Q: What does anisotropic Eliashberg theory in PBEsol give for LuPd2Zr in Fm-3m, #225?
A: The superconducting temperature by anisotropic Eliashberg theory is 3.4 K.

Task: estimate the anisotropic Eliashberg theory in PBEsol result for BaPtSb in P-6m2.
Answer: superconducting temperature by anisotropic Eliashberg theory 3.3 K
In experiments on BaPtSb (P-6m2), the superconducting temperature is 1.64 K (by heat capacity, on single crystals).